Q: What does GGA-PBEsol give for monoclinic AgMo₇ [No. 12] (ε_biax = -1% in the (001) plane)?
A: The theoretical VBM–CBM gap is 0.00 eV.

Task: estimate the PBE0@PBE result for triclinic Li₃KGeO₄ [No. 2] (ε_biax = -1% in the (001) plane).
Answer: theoretical VBM–CBM gap 6.26 eV

Q: What does GW (G0W0@PBE) give for trigonal InBN₂ [No. 156]?
A: The theoretical VBM–CBM gap is 1.29 eV.

Measurements on InSb (F-43m) find a band gap of 0.17 eV (298 K, direct).
Task: estimate the r²SCAN result for orthorhombic indium antimonide [No. 59] (remark: doubtful).
Answer: theoretical VBM–CBM gap 0.00 eV

Q: What does GGA-PBEsol give for trigonal MnPbPAs [No. 156]?
A: The theoretical VBM–CBM gap is 0.00 eV.

Task: estimate the PW91 result for HfSSe [R3m] (on the lattice of MoSSe).
Answer: theoretical VBM–CBM gap 0.00 eV

When unstrained AlAs (F-43m) is measured, the band gap is 2.16 eV (approximate).
Task: estimate the HSE06@PBE result for aluminum arsenide (ε_biax = +1% in the (111) plane).
Answer: theoretical VBM–CBM gap 2.08 eV

Q: What does HSE06+D3(BJ) give for a two-dimensional (2D) nanosheet of gallium triiodide?
A: The theoretical VBM–CBM gap is 2.30 eV.

Task: estimate the vdW-DF-cx result for rock-salt lanthanum phosphide [No. 225].
Answer: theoretical VBM–CBM gap 0.00 eV

Q: What does HSEsol give for tetragonal Sn₄CdS₂Te₃ [No. 107] (cell parameters taken from PbSn₄S₂Te₃)?
A: The theoretical VBM–CBM gap is 0.00 eV.

In the lab, unstrained GeS (Pnma) shows a band gap of 1.59 eV (single crystal, room-temperature absorption).
Q: What does GGA-PBE give for cubic germanium monosulfide [No. 225] (cell parameters taken from GeSe)?
A: The theoretical VBM–CBM gap is 0.31 eV.

Q: What does LDA give for tetragonal ScCsRb₂F₆ [No. 87] (ε_biax = -2.4% in the (110) plane)?
A: The theoretical VBM–CBM gap is 5.84 eV.

Task: estimate the GGA-PBE result for PbAl2ZrSe6 [I-42m].
Answer: theoretical VBM–CBM gap 0.00 eV

When MoS1.5Se0.5 (alloy, P63/mmc) is measured, the optical gap is 1.79 eV (1 layer, photoluminescence).
Task: estimate the GW (G0W0@PBE) result for trigonal ordered MoS₁.₅Se₀.₅ [No. 156] (remark: doubtful).
Answer: theoretical VBM–CBM gap 1.04 eV

Task: estimate the B3LYP result for monoclinic ordered AgInSe₀.₅Te₁.₅ [No. 5] (ε_biax = -1.2% in the (001) plane).
Answer: theoretical VBM–CBM gap 1.28 eV

Q: What does HSE06@PBE give for orthorhombic PbMgO₃ [No. 62] (at a pressure of 5 GPa)?
A: The theoretical VBM–CBM gap is 1.74 eV.